{"compound": "gray antimony (Sb)", "system": "+1.5% uniaxial strain along [0001]", "method": "r2SCAN", "lowest zone-center optical phonon frequency (negative if imaginary) [cm^-1]": 117.5}
{"compound": "2H delafossite copper aluminum oxide", "system": "at 8 GPa", "method": "PBEsol", "lowest zone-center optical phonon frequency (negative if imaginary) [cm^-1]": 68.12, "mean clamped-ion dielectric constant": 5.764, "measured": "CuAlO2 (R-3m) at ambient pressure: electronic permittivity = 3.6 (single crystal, along c, refractive index from interference fringes)"}
{"compound": "In2AlAs2Sb", "space_group": "P3m1", "system": "at 2 GPa", "method": "LDA", "lowest zone-center optical phonon frequency (negative if imaginary) [cm^-1]": 32.02}
{"compound": "tetragonal Zr2Ag", "space_group": "No. 139", "system": "at 1.5 GPa", "method": "PET-OMat-S (machine-learned potential)", "lowest zone-center optical phonon frequency (negative if imaginary) [cm^-1]": 114.7}
{"compound": "hexagonal Co2AlCu", "space_group": "No. 187", "method": "EAM (force field)", "lowest zone-center optical phonon frequency (negative if imaginary) [cm^-1]": 82.87}
{"compound": "δ′-niobium nitride", "system": "+2.4% uniaxial strain along [0001]", "method": "PBEsol", "lowest zone-center optical phonon frequency (negative if imaginary) [cm^-1]": 176.0}
{"compound": "monoclinic SnGeSiO6", "space_group": "No. 3", "method": "rigid-ion Morse (force field)", "lowest zone-center optical phonon frequency (negative if imaginary) [cm^-1]": -38.87}
{"compound": "hexagonal ordered GaSe0.5S0.5", "space_group": "No. 187", "system": "-1.5% biaxial strain in the (0001) plane, other dimensions held", "method": "PBE+D3(BJ)", "lowest zone-center optical phonon frequency (negative if imaginary) [cm^-1]": 24.64}
{"compound": "trigonal YGa2Al3N6", "space_group": "No. 156", "method": "PET-OMat-S (machine-learned potential)", "lowest zone-center optical phonon frequency (negative if imaginary) [cm^-1]": 48.80}
{"compound": "HgZnS2", "space_group": "P3m1", "method": "SevenNet-0 (machine-learned potential)", "lowest zone-center optical phonon frequency (negative if imaginary) [cm^-1]": 23.42}
{"compound": "tetragonal MgIn2GeO6", "space_group": "No. 123", "method": "MACE-MPA-0 (machine-learned potential)", "lowest zone-center optical phonon frequency (negative if imaginary) [cm^-1]": -198.7}
{"compound": "orthorhombic Na5LiS6", "space_group": "No. 38", "method": "PET-MAD-S 1.6 (machine-learned potential)", "lowest zone-center optical phonon frequency (negative if imaginary) [cm^-1]": 41.04}
{"compound": "tetragonal Bi2O2Se (bismuth oxyselenide)", "space_group": "No. 139", "system": "+3.6% biaxial strain in the (110) plane, other dimensions held", "method": "PBEsol", "lowest zone-center optical phonon frequency (negative if imaginary) [cm^-1]": -45.26}
{"compound": "cubic CaB6 (calcium hexaboride)", "space_group": "No. 221", "method": "MACE-MPA-0 (machine-learned potential)", "lowest zone-center optical phonon frequency (negative if imaginary) [cm^-1]": 90.04}
{"compound": "TaNi2", "space_group": "I4/mmm", "system": "+2.25% biaxial strain in the (100) plane", "method": "MACE-MPA-0 (machine-learned potential)", "lowest zone-center optical phonon frequency (negative if imaginary) [cm^-1]": 135.4}
{"compound": "rhombohedral Co3NiCu", "space_group": "No. 160", "method": "SevenNet-0 (machine-learned potential)", "lowest zone-center optical phonon frequency (negative if imaginary) [cm^-1]": 63.94}
{"compound": "trigonal Cd3Zn3Se2Te4", "space_group": "No. 156", "method": "PET-MAD-S 1.6 (machine-learned potential)", "lowest zone-center optical phonon frequency (negative if imaginary) [cm^-1]": 19.02}
{"compound": "tetragonal SrMgTi2O6", "space_group": "No. 99", "method": "PBEsol", "lowest zone-center optical phonon frequency (negative if imaginary) [cm^-1]": 126.2, "mean clamped-ion dielectric constant": 4.996, "zero-frequency electronic refractive index (directional average)": 2.235, "refractive index difference ne − no": -0.104}
{"compound": "orthorhombic Al2InN3", "space_group": "No. 36", "system": "+1.5% biaxial strain in the (001) plane", "method": "PBE", "lowest zone-center optical phonon frequency (negative if imaginary) [cm^-1]": 126.1}
{"compound": "In2GaAlO6", "space_group": "R3", "method": "PBEsol", "lowest zone-center optical phonon frequency (negative if imaginary) [cm^-1]": 137.4}
{"compound": "MoZrS4", "space_group": "Cmmm", "method": "PET-OMat-S (machine-learned potential)", "lowest zone-center optical phonon frequency (negative if imaginary) [cm^-1]": 47.45}
{"compound": "tetragonal CoRuAl2", "space_group": "No. 123", "method": "PBE", "lowest zone-center optical phonon frequency (negative if imaginary) [cm^-1]": 173.3}
{"compound": "trigonal Al2NP", "space_group": "No. 156", "system": "+2% biaxial strain in the (0001) plane", "method": "AM05", "lowest zone-center optical phonon frequency (negative if imaginary) [cm^-1]": 146.7}
{"compound": "rhombohedral ordered AlAs0.5Sb0.5", "space_group": "No. 160", "method": "SevenNet-l3i5 (machine-learned potential)", "lowest zone-center optical phonon frequency (negative if imaginary) [cm^-1]": 62.54}
{"compound": "monoclinic ScGaAl2N4", "space_group": "No. 6", "system": "+1.5% biaxial strain in the (010) plane", "method": "r2SCAN", "lowest zone-center optical phonon frequency (negative if imaginary) [cm^-1]": 150.5, "mean clamped-ion dielectric constant": 5.152, "zero-frequency electronic refractive index (directional average)": 2.270}
{"compound": "D019 YAl3", "space_group": "P63/mmc", "system": "-3.6% biaxial strain in the (0001) plane, other dimensions held", "method": "PBEsol", "lowest zone-center optical phonon frequency (negative if imaginary) [cm^-1]": 141.4}
{"compound": "β-gallium nitride", "system": "+2.4% biaxial strain in the (110) plane", "method": "PBE", "lowest zone-center optical phonon frequency (negative if imaginary) [cm^-1]": 480.0}
{"compound": "trigonal Al4PAsSb2", "space_group": "No. 156", "system": "on the lattice of Ga4PAsSb2", "method": "PBEsol", "lowest zone-center optical phonon frequency (negative if imaginary) [cm^-1]": 37.00}
{"compound": "hexagonal YSeH", "space_group": "No. 187", "system": "+1.2% uniaxial strain along [11-20]", "method": "PET-OMAD-S+D3(BJ) (machine-learned potential)", "lowest zone-center optical phonon frequency (negative if imaginary) [cm^-1]": 204.2}
{"compound": "Fe3CoNi8", "space_group": "Pmmm", "method": "SevenNet-l3i5 (machine-learned potential)", "lowest zone-center optical phonon frequency (negative if imaginary) [cm^-1]": 101.0}
{"compound": "monoclinic Co2PdPt", "space_group": "No. 11", "method": "MACE-MPA-0 (machine-learned potential)", "lowest zone-center optical phonon frequency (negative if imaginary) [cm^-1]": 67.74}
{"compound": "rhombohedral ordered Sn0.1Si0.4Ge0.5", "space_group": "No. 160", "method": "MACE-MPA-0 (machine-learned potential)", "lowest zone-center optical phonon frequency (negative if imaginary) [cm^-1]": 44.12}